Simulation summary

Crystal	Space group	System	Theory	Remark	Result	observed
cubic LaH2	-	-	DFT (PBEsol)	-	calculated density 5.353 g/cc; nearest-neighbor distance averaged over all atoms 2.421 angstrom; lattice constant a 5.592 angstrom; ⟨d_NN⟩ (La site, 8-fold coordination) 2.421 angstrom	density 5120 kg/m³, or 5.12 g/cm³, a = 5.667 Å (fluorite, X-ray diffraction)
L12 FePd3	Pm-3m, no. 221	-	MACE-MPA-0 (machine-learned potential)	-	incompressibility 171 GPa	bulk modulus 188 GPa (atomically ordered cubic (Cu3Au type), single crystal, high-pressure single-crystal neutron diffraction)
WMoCo6 intermetallic	P-6m2, no. 187	biaxially strained by -0.8% in the (11-20) plane	WC	-	magnetic moment 0.13 μB per atom	-
AsSb3	Cm, no. 8	biaxially strained by -0.5% in the (100) plane	DFT (LDA)	doubtful	mean density of states in a window of roughly ±0.2 eV centred on E_F 0.160 states/eV per atom	-